Computed values

compound & space group & system & experiment & functional & result \\
\hline
Li3La & Fm-3m, cubic & - & - & DFT-PBE & cell volume per atom 26.0 Å³ per atom \\
YLuAl2O6 & P-3m1 & +1.6% biaxial strain in the (10-10) plane & - & MACE-MPA-0+D3(BJ) (machine-learned potential) & cell volume per atom 11.7 Å³ per atom \\
MoReSe4 & P-6m2, hexagonal & under 3 GPa & - & rev-vdW-DF2 & cell volume per atom 19.1 Å³ per atom \\
ordered Si0.5Ge0.5 & I-4m2, tetragonal & - & - & DFT (LDA) & cell volume per atom 16.3 Å³ per atom \\
HgI & Fm-3m, cubic & - & - & r2SCAN+D3(BJ) & density of states N(E) averaged over approximately EF ± 0.2 eV 0.586 states/eV per atom; avg. Fermi velocity vF 6.799 10⁵ m/s; total-energy difference E − E_I4/mmm 200.9 meV per atom \\
HfSnO4 & Cmmm, orthorhombic & under biaxial strain of +3% in the (001) plane & - & DFT-PBE & cell volume per atom 13.3 Å³ per atom \\
TiO2-B & - & - & TiO2 (anatase, I41/amd): smallest direct gap 3.98 eV (experiment quoted from earlier work) & DFT-HSE06 & theoretical smallest valence-to-conduction band gap at the same k-point 4.403 eV \\
Hf2Zr2TiN5 & Immm, orthorhombic & under biaxial strain of -1% in the (010) plane & - & DFT-PBEsol & maximum distance from Ti to its first-shell neighbors 2.247 Å; strain perpendicular to the (010) plane 0.427 % \\
HgS & P63mc & +2% uniaxial strain along [11-20], other dimensions held & - & DFT-PBEsol & average nearest-neighbor distance 2.564 Å; shortest Hg nearest-neighbour distance 2.563 Å; maximum distance from Hg to its first-shell neighbors 2.570 Å \\
cubic perovskite BaMoO3 & - & under biaxial strain of -1% in the (110) plane & unstrained BaMoO3 (perovskite type, Pm-3m): density 7.079 g/cm³ (X-ray cell volume) & DFT-PBEsol & density 7.295 g/cm3; average nearest-neighbor distance 2.160 Å; shortest O nearest-neighbour distance 1.988 Å; maximum distance from O to its first-shell neighbors 2.007 Å; strain perpendicular to the (110) plane 0.884 % \\
KLiTaNbO6 & C2 & - & - & MACE-MPA-0 (machine-learned potential) & softest optical mode frequency at q = 0 (negative if unstable) 45.47 1/cm \\
CdHgPCl & Pmm2, orthorhombic & +2.4% (010) biaxial strain, out-of-plane dimension fixed & - & MACE-MPA-0 (machine-learned potential) & softest optical mode frequency at q = 0 (negative if unstable) 47.08 1/cm \\